Task: estimate the PBE+SOC result for the hcp silver(0001) surface (space group P6_3/mmc) (14.5 Å film).
Answer: calculated E_gap 0.0 eV
Experimentally, bulk Ag (Fm-3m) has a band gap of 0 eV (a metal, no gap).